Computed values

In experiments on unstrained Tl3AsSe3 (R3m), the band gap is 1.3 eV. Tl3AsSe3 [R3m] (+0.75% shear strain between [1-100] and [11-20]) was studied in GGA-PBEsol, where its computed energy band gap equals 0.3 eV.

Measurements on GaAl2N3 (alloy, P63mc) find a band gap of 4.87 eV (film, optical transmittance and reflectance). GaAl2N3 [Immm] (-1% equibiaxial strain in (001)) was studied in HSE06@PBE, where its computed energy band gap equals 3.8 eV.

SnPb3Si [R3m] was studied in LAK, where its computed energy band gap equals 0.0 eV.

Within LAK, AlGaPAs [Pmc2_1] is found to have a computed energy band gap of 1.8 eV.